{"compound": "Sn2TeSe3", "space_group": "Pmn21", "method": "r2SCAN+rVV10", "average volume per atom [Å³ per atom]": 27.8}
{"compound": "Na2ScInBr6", "space_group": "R3", "method": "r2SCAN+rVV10", "average volume per atom [Å³ per atom]": 30.7}
{"compound": "Mn2ZnIn", "space_group": "P4/mmm", "method": "r²SCAN", "average volume per atom [Å³ per atom]": 16.4}
{"compound": "LuRuO4", "space_group": "P2_1/c", "method": "r²SCAN", "average volume per atom [Å³ per atom]": 11.6}
{"compound": "Er2Au5F21", "space_group": "P-1", "method": "r²SCAN", "average volume per atom [Å³ per atom]": 14.7, "observed": "volume 15.01 Å³/atom (diffraction)"}
{"compound": "MgMo2Ir3", "space_group": "P4/mmm", "method": "r²SCAN", "average volume per atom [Å³ per atom]": 14.8}
{"compound": "Y2PTe", "space_group": "P6_3/mmc", "method": "r2SCAN+rVV10", "average volume per atom [Å³ per atom]": 25.7}
{"compound": "HgSn2As2", "space_group": "R-3m", "method": "r2SCAN+rVV10", "average volume per atom [Å³ per atom]": 25.4}
{"compound": "Sr3ZnPtO6", "space_group": "R-3c", "method": "r²SCAN", "average volume per atom [Å³ per atom]": 13.6, "observed": "volume 13.65 Å³/atom (293 K, diffraction)"}
{"compound": "Na2PmHoSe4", "space_group": "P2/m", "method": "r2SCAN+rVV10", "average volume per atom [Å³ per atom]": 25.6}
{"compound": "Sc3Ir2CuAl3", "space_group": "P-62m", "method": "r²SCAN", "average volume per atom [Å³ per atom]": 16.7}
{"compound": "C5H9LiO2", "space_group": "P21/c", "method": "r2SCAN+rVV10", "average volume per atom [Å³ per atom]": 8.4, "observed": "volume 9.21 Å³/atom (298 K, diffraction)"}
{"compound": "Sc5Pt6Sn", "space_group": "Immm", "method": "r²SCAN", "average volume per atom [Å³ per atom]": 17.8}
{"compound": "SbAs3", "space_group": "R3m", "method": "r2SCAN+rVV10", "average volume per atom [Å³ per atom]": 23.9}
{"compound": "MgMnGaO4", "space_group": "P4_122", "method": "r2SCAN+U", "average volume per atom [Å³ per atom]": 10.3}
{"compound": "Mg2ZrPt", "space_group": "F-43m", "method": "r²SCAN", "average volume per atom [Å³ per atom]": 18.1}